Compound  Space group  System  Method  Remark  Result  experiment
Al4As3Sb  R3m  (10-10) plane strained biaxially by +1.2%  PET-OMAD-S+D3(BJ) (machine-learned potential)  -  mean atomic volume 24 A^3/atom  -
Pt4GeSi3  P21/m  -  LDA  -  DOS within ~0.4 eV of E_F 0.259 states/eV per atom  -
Mg3HgSeTe3  R3m  -  PBEsol0  -  theoretical energy band gap 2.2 eV  -
TlSrLaWO6  F-43m  -  HSE06@PBE  -  theoretical energy band gap 3.6 eV  -
B2NSb  P3m1  (0001) plane strained biaxially by +1%  PBE  -  strain perpendicular to the (0001) plane -0.338 %  -
AlB3N4  R3m  -  PBE  -  static dielectric constant κ 9  -
Zn4S3Se  P3m1  +1% biaxial strain in the (11-20) plane  CHGNet 0.3.0 (machine-learned potential)  -  mean atomic volume 21 A^3/atom  -
YAl2Si2  P-3m1  +2.4% uniaxial strain along [1-100], other dimensions held  LAK  -  theoretical energy band gap 0.0 eV  unstrained YAl2Si2 (CaAl2Si2 type, P-3m1): band gap = 0 eV (a metal, no gap)
TiVO4  Pnc2  uniaxially strained by -1% along [001]  r2SCAN  -  a-axis length 4.856 Å; cell parameter along the b axis 4.523 Å; c-axis lattice parameter 5.422 Å; mass density 4.540 g/cc; mean distance to the closest neighbouring atom 1.874 Å; shortest V nearest-neighbour distance 1.877 Å  -
CsCoSn3O8  Cm  -  PBE+U  -  largest single-site spin moment (m_max) 3.100 μ_B  -
MoReP2Cl2  P-6m2  -  LDA  -  theoretical energy band gap 0.0 eV  -
Cd8S7Se  P3m1  +4.5% [1-100] uniaxial strain, lateral dimensions fixed  LDA  -  mean distance to the closest neighbouring atom 2.534 Å; shortest S nearest-neighbour distance 2.523 Å; largest S–ligand distance in the first coordination shell 2.554 Å  -
Ni8PI  P-4  constrained to the Pd8PI lattice  r2SCAN  -  DOS within ~0.2 eV of E_F 0.947 states/eV per atom; DOS spin polarization near E_F -75.38 %; largest single-site spin moment (m_max) 0.704 μ_B  -
MgZnCl4  Cmmm  -  GW (G0W0 from PBE)  -  theoretical energy band gap 5.6 eV  -
B2NAs  P3m1  constrained to the B2NP lattice  r2SCAN  -  DOS within ~0.2 eV of E_F 0.039 states/eV per atom  -
Co2Pt2SiGe  P3m1  -  LDA (VWN)  -  DOS within ~0.2 eV of E_F 0.725 states/eV per atom; DOS spin polarization near E_F -32.42 %; largest single-site spin moment (m_max) 0.607 μ_B  -
SbVSe2Te2  P2/m  (100) plane strained biaxially by +1%  PBEsol  -  largest Se–ligand distance in the first coordination shell 2.783 Å; strain perpendicular to the (100) plane -1.277 %  -
CdZnTe2  R3m  (0001) plane strained biaxially by -0.75%  PBEsol  -  theoretical energy band gap 0.8 eV  -
Sn2GeSi5  R3m  +1% biaxial strain in the (100) plane  PBEsol  -  energy relative to the unstrained structure 2.146 meV/atom; direction-averaged in-plane stress σ_ip (positive for tension) 1.476 GPa  -
Fe  Im-3m  -  LDA  -  DOS within ~0.2 eV of E_F 1.036 states/eV per atom; average v_F 4.205 10⁵ m/s; DOS spin polarization near E_F 32.24 %; modulus of rigidity (Hill average) 117.5 GPa; VRH Young's modulus 304.4 GPa; elastic stiffness c11 353.7 GPa  shear modulus = 82 GPa (α bcc), Young's modulus = 205 GPa (polycrystal, mean of compiled measurements), C11 = 230 GPa (bcc)
AuAlNBr  R3m  -  PBE+D3(BJ)  -  mass density 6.605 g/cc; mean distance to the closest neighbouring atom 2.127 Å; a-axis length 3.807 Å; c-axis lattice parameter 19.10 Å; Au-site bond length averaged over the 3 nearest neighbours 2.205 Å  -
CsLiTa2O6  Fm-3m  -  PBEsol  doubtful  reciprocal of the direction-averaged inverse hole effective mass 1.506 m_0  -
Pb3Hg3STe5  Pmmm  -  SevenNet-0 (machine-learned potential)  -  mean atomic volume 31 A^3/atom  -
TaCrN2  Imm2  constrained to the TaNbN2 lattice  r2SCAN  -  mean distance to the closest neighbouring atom 2.200 Å; Cr-site bond length averaged over the 6 nearest neighbours 2.235 Å  -